First-principles data

formula; space group; system; theory; result; measured
tetragonal BaCaTl6; P4/mmm; -; r2SCAN meta-GGA; net magnetization 0.00 μ_B/atom; -
orthorhombic Ge11Si3Se20S8; P222; -; an optimally tuned hybrid with spin-orbit coupling; calculated band gap E_g 3.00 eV; -
bunsenite (nickelous oxide); -; double counting: fixed, bands: r2scan, kelvin: 600, wavelength: 633; r2SCAN+DMFT at 600 K with no U on the anions and a fixed double counting, paramagnetic, at long wavelengths; DMFT refractive index n in the long-wavelength limit 2.92; NiO (bunsenite, rock-salt, Fm-3m): refractive index 2.27 (at 671 nm)
monoclinic cadmium(II) iodate; P21; -; r2SCAN+rVV10; "shear modulus μ 20 GPa; E 50 GPa"; -
orthorhombic RbNaAl2Bi2Sb6; Pmn21; temperature: 600, phases: crystal; r2SCAN+rVV10; mean atomic volume of the crystalline phase from first-principles MD at 600 K 33.80 Å3/atom; -
orthorhombic PaPo2Te3; Cmcm; -; vdW-DF-cx; atomic volume 31.9 Å3/atom; -
TaO(PO4); P4/n; -; r2SCAN meta-GGA; atomic volume 11.9 Å3/atom; TaO(PO4) (P21/c): volume 14.08 Å³/atom (diffraction)
tetragonal LiIn4Se5; I4/m; -; linear response in PBEsol; total EPC strength 0.65; -
orthorhombic Mg2AsN3; Cmc21; temperature: 300; HSE06 hybrid DFT; "lattice thermal conductivity along the most conductive direction at room temperature from the Boltzmann transport equation with HSE06 51.22 W/m-K; average lattice thermal conductivity without isotope scattering at room temperature from the Boltzmann transport equation using HSE06 45.49 W/m-K; τ_4ph⁻¹/τ_tot⁻¹ for heat-carrying phonons at room temperature (HSE06, Boltzmann equation) 2.3 %; phonon mean free path at 50% cumulative lattice thermal conductivity at room temperature (BTE, HSE06) 142.4 nm; HSE06 lattice thermal conductivity in the a direction at room temperature from the phonon BTE 39.39 W/m-K; κ_lat along the b axis at room temperature from the phonon Boltzmann equation in HSE06 42.07 W/m-K"; -
orthorhombic Mg2TiB6; Pbam; -; r2SCAN meta-GGA; bulk modulus B 172 GPa; -
hexagonal ScHfB4; P6/mmm; -; r2SCAN meta-GGA; net magnetization 0.00 μ_B/atom; -
orthorhombic dialuminum tritelluride; Cmc21; -; r2SCAN meta-GGA; atomic volume 32.4 Å3/atom; -
hexagonal LuGaO3; P63cm; temperature: 300; Boltzmann equation in PET-MAD, on a structure that the potential relaxed and DFT didn't; "mean LTC at room temperature (phonon Boltzmann equation, machine-learned force field) 13.58 W/m-K; average isotopically pure lattice thermal conductivity at room temperature (BTE, machine-learning potential) 13.81 W/m-K; mean ratio of phonon linewidth to phonon frequency at room temperature from the Boltzmann equation with MLIP force constants 1.94 %; proportion of lattice thermal conductivity due to interband phonon tunnelling at room temperature (Boltzmann transport, machine-learned interatomic potential) 3.61 %; Γ_4ph/Γ_total of heat-carrying modes (300 K, BTE, ML potential) 4.0 %; phonon MFP at 50% of cumulative κ_L at room temperature from the Boltzmann transport equation with an MLIP 107.6 nm"; -
rhombohedral KLuMg6S8; R-3m; -; HSE06 hybrid DFT; formation energy from the elements -1.68 eV per atom; -
Sc2RuSi; Fm-3m; -; r2SCAN meta-GGA; bulk modulus B 132 GPa; -
rhombohedral Ni3MnO6; R3; -; r2SCAN+U; "volumetric mass density 5.85 g/cm3; formation energy ΔE_cp relative to the most competing phases 26 meV/atom"; -
rhombohedral Ti7SiO16; R-3; -; r2SCANh; "optical permittivity ε_opt 7.27; lowest zone-center optical phonon frequency -246 cm-1; maximum zone-center phonon frequency with LO-TO splitting 794 cm-1"; -
tetragonal La2B5; P4/mbm; -; a learned potential, on a structure that the potential relaxed and DFT didn't; "equilibrium volume V_0 from ML force field relaxation only (no DFT relaxation) 14.36 Å3/atom; formation energy from a machine-learning potential on its own relaxed structure without DFT relaxation -0.484 eV per atom; MLIP energy above competing phases (MLIP-relaxed structure, no DFT relaxation) 59 meV/atom"; -
cubic BeAl2S4; Fd-3m; -; r2SCAN meta-GGA; atomic volume 16.4 Å3/atom; -
LiTaRe4; F-43m; -; r2SCAN meta-GGA; formation energy from the elements 0.09 eV per atom; -
tetragonal ZrV2; I41/amd; -; r2SCAN meta-GGA; formation energy from the elements 0.05 eV per atom; -
orthorhombic Si2Te; Cmcm; -; r2SCAN+rVV10; atomic volume 25.9 Å3/atom; -
trigonal Zr3RuOs2; P-3m1; -; r2SCAN meta-GGA; "r2SCAN electron-phonon resistivity at room temperature in the lowest-resistivity direction 4.75 uOhm cm; ratio of the largest to the smallest principal resistivity calculated with r2SCAN 1.01; electrical resistivity due to phonon scattering at 77 K, calculated with Ziman's formula and the r2SCAN functional 0.61 uOhm cm; r2SCAN relative temperature coefficient of the electron-phonon resistivity, d(ln ρ)/dT, at room temperature 0.372 % per K; τ_Drude(300 K) 44.1 fs; unscreened plasma frequency ω_p from the r²SCAN functional 4.82 eV"; -
Re3Ni; P63/mmc; -; r2SCAN, with independent particles; "193 nm k value of the film 2.88; thin-film refractive index (n) at λ = 193 nm 1.21; thickness for OD 3 at 193 nm 38 nm"; -